## rutile IrO₂, -2.25% biaxial strain in the (001) plane, other dimensions held
DFT-PBE results
electronic DOS in a window of about ±0.2 eV centered on the Fermi energy: 0.445 states/eV per atom

## Ti2ZrNbGe2Si6 in C222, +0.8% biaxial strain in the (010) plane
DFT-PBEsol results
V/N: 15.1 Å³ per atom

## MgCd5S3Se3 in P3m1, -1.5% biaxial strain in the (0001) plane
DFT-PBE results
E_strained − E_unstrained: 3.623 meV/atom
average in-plane normal stress (+ tensile, − compressive): -1.288 GPa

## c-BN
DFT (LDA) results
V/N: 5.7 Å³ per atom
measured: volume = 5.91 Å³/atom (diffraction)

## GaBAs₂ in R3m, rhombohedral, on the lattice of GaBP2
PET-OMAD-S (machine-learned potential) results
remark: without LO-TO splitting
highest-frequency Γ mode without LO–TO splitting: 720 1/cm

## TlBr, sheet, +0.8% biaxial strain in its plane
PET-OMAD-S (machine-learned potential) results
E_strained − E_unstrained: 0.644 meV/atom
mean normal membrane stress (tension positive): 0.239 N/m

## Co-Pt-Ni compound Co₂PtNi₂ in R3m, rhombohedral, +2.4% biaxial strain in the (11-20) plane
SevenNet-l3i5 (machine-learned potential) results
V/N: 12.5 Å³ per atom

## GaAl₂PAs₂ in P3m1, trigonal, +2.25% biaxial strain in the (0001) plane
rSCAN results
E_strained − E_unstrained: 12.01 meV/atom
average in-plane normal stress (+ tensile, − compressive): 3.776 GPa

## Pb3ZrTi2O9 in P4mm
HSEsol results
calculated minimum direct band gap: 3.301 eV

## RhPd in P4/mmm
AM05 results
electronic DOS in a window of about ±0.2 eV centered on the Fermi energy: 1.757 states/eV per atom
Fermi-surface average of vF: 3.567 10⁵ m/s

## ordered Al₀.₇₅In₀.₂₅Sb in Pm3̄m, cubic
PBEsol+SOC results
electronic DOS in a window of about ±0.2 eV centered on the Fermi energy: 0.506 states/eV per atom

## TiMoN (titanium molybdenum nitride) in Imma, orthorhombic
optB86b-vdW results
electronic DOS in a window of about ±0.4 eV centered on the Fermi energy: 0.581 states/eV per atom